Simulation summary

MACE-MPA-0 (machine-learned potential) run on RuTiHfN3 (space group No. 107) finished: lowest optical-branch frequency at the BZ center (negative for an imaginary mode) = -215.8 cm^-1
SCAN+rVV10 run on γ'-MoC (space group No. 194), under 12 GPa pressure finished: electronic density of states near the Fermi level (within about 0.2 eV) = 0.314 states/eV per atom
DFT-r2SCAN run on Al3CuWNb (space group No. 160) finished: theoretical density = 8.090 g cm⁻³, ⟨d_NN⟩ = 2.571 angstrom, unit cell dimension a = 5.065 angstrom, c-axis length = 11.68 angstrom, W-site bond length averaged over the 16 nearest neighbours = 2.944 angstrom
DFT-r2SCAN run on Ba4Cu (space group Pm-3m) finished: atomic volume = 55.5 Å^3/atom
EAM (force field) run on Al8Pt3Ni (space group No. 221) finished: atomic volume = 16.7 Å^3/atom
DFT (LDA) run on In4RbI5 (space group No. 87) finished: electron effective mass = 0.34 m0
RS-DDH run on GaInSc2O6 (space group No. 164), -3% strain along the [0001] axis, no transverse cell relaxation finished: calculated E_g (direct) = 4.249 eV
sX-LDA run on HfSn2SiO6 (space group No. 146), ε_biax = -2% in the (0001) plane finished: atomic volume = 14.3 Å^3/atom
optB88-vdW run on Zn3PbSTe3 (space group No. 160) finished: atomic volume = 30.2 Å^3/atom
rVV10 run on ZrTe2S6 (space group No. 12) finished: formation energy from the elements = -0.58 eV/atom
PBEsol0 run on BeMg2S3 (space group No. 9) finished: calculated band gap E_g = 4.99 eV
DFT-r2SCAN run on SnInCu (space group No. 129) finished: ab-plane electron-phonon resistivity at 300 K = 9.742 micro-ohm cm, ρ_c (phonon-limited, 300 K) = 11.07 micro-ohm cm, electron-phonon coupling strength λ = 0.472, conduction-electron mean free path at 300 K = 11.47 nm
PET-OMAD-S (machine-learned potential) run on Ga4SrBa3Si4 (space group No. 187) finished: elastic stiffness constant C44 = 38.31 GPa, highest Γ-point phonon frequency of the simulation cell = 347.1 cm^-1, ΔH_mix relative to SrGaSi (P-6m2) and BaGaSi (P-6m2) = 4.103 meV atom⁻¹, Hill-averaged Poisson ratio = 0.194, v_L (polycrystal) = 4.541 km/s, v_t (polycrystal) = 2.798 km/s
PET-OMat-S (machine-learned potential) run on Mg2CaSb2 (space group No. 164), ε_biax = +3% in the (0001) plane finished: atomic volume = 30.0 Å^3/atom; vs experiment: unstrained Mg2CaSb2 (P-3m1): volume 28.51 Å³/atom (diffraction)
DFT-r2SCAN run on GaNi2Ag (space group No. 123) finished: lowest optical-branch frequency at the BZ center (negative for an imaginary mode) = 113.1 cm^-1
DFT-r2SCAN run on AlInPd2 (space group No. 194) finished: atomic volume = 16.8 Å^3/atom